D022 VPt3 (space group I4/mmm) was studied in r2SCAN+D3(BJ), where its net magnetic moment μ equals 0.25 μB/atom. As measured, it has a saturation moment per atom of 0.025 μB (4.2 K, high-field magnetization to 150 kOe).
LiIrS2 (space group R-3m) was studied in MACE-MPA-0+D3(BJ) (machine-learned potential), where its E<sub>f</sub> equals -0.77 eV per atom.
Within RPA@r2SCAN, NaInO2 (space group R3m) is found to have an E<sub>f</sub> of -1.86 eV per atom.
Within HSEsol+SOC, Mo<sub>3</sub>V<sub>5</sub> (space group P4/mmm) (at the lattice parameters of Ta<sub>5</sub>Mo<sub>3</sub>) is found to have a calculated E<sub>g</sub> of 0.00 eV.
Within rev-vdW-DF2, Ru<sub>2</sub>V (space group Immm) (biaxially strained by -0.8% in the (100) plane) is found to have an electronic DOS in a window of about ±0.2 eV centered on the Fermi energy of 1.385 states/eV per atom and a ⟨v<sub>F</sub>⟩ of 3.351 10⁵ m/s.
Hg<sub>2</sub>Cd<sub>4</sub>Se<sub>2</sub>TeS<sub>3</sub> (space group C2) was studied in Stillinger-Weber (force field) (remark: without LO-TO splitting), where its highest Γ-point phonon frequency equals 356 1/cm.
Within DFT (PBEsol), GaZn<sub>2</sub>Mo (space group P4/mmm) is found to have a second-order elastic constant C<sub>13</sub> of 123.7 GPa, a second-order elastic constant C<sub>33</sub> of 205.8 GPa, a second-order elastic constant C<sub>44</sub> of 92.60 GPa, an unscreened plasma energy averaged over polarisation directions of 4.801 eV, a basal-plane Drude plasma energy ħω_p of 5.123 eV and an ω<sub>p</sub> ∥ c of 4.081 eV.
BiSbAlS<sub>4</sub>Cl (space group Cm) (at the lattice parameters of BiSbAlS<sub>4</sub>Br) was studied in rVV10, where its calculated E<sub>g</sub> equals 1.59 eV.